First-principles data

Q: What does PBEsol give for a (11$\bar{2}$0)-oriented surface of FeCo$_{2}$ (P$\bar{3}$m1) (6.2 Å film)?
A: The spin polarisation near the Fermi level is -69.53 % and the maximum atom-resolved spin moment is 2.905 Bohr magnetons.

Q: What does PBEsol give for a (0 1 0)-oriented surface of TiMo (Cmmm) (14.0 Å film)?
A: The average DOS within approximately ±0.2 eV of the Fermi level is 1.236 states/eV per atom.

Q: What does PBE+D3(BJ) give for a 2D sheet of TaMoS$_{4}$ (Pm) (2 layers)?
A: The mean nearest-neighbour (NN) spacing is 2.422 Å, the z$_{max}$ − z$_{min}$ of the atomic positions is 9.053 Å and the average layer spacing d$_{avg}$ is 5.913 Å.

Task: estimate the optB88-vdW result for WC-type NbN (P-6m2).
Answer: computed energy band gap 0.00 eV
Experimentally, NbN (Fm-3m) has a band gap of 0 eV (a metal, no gap).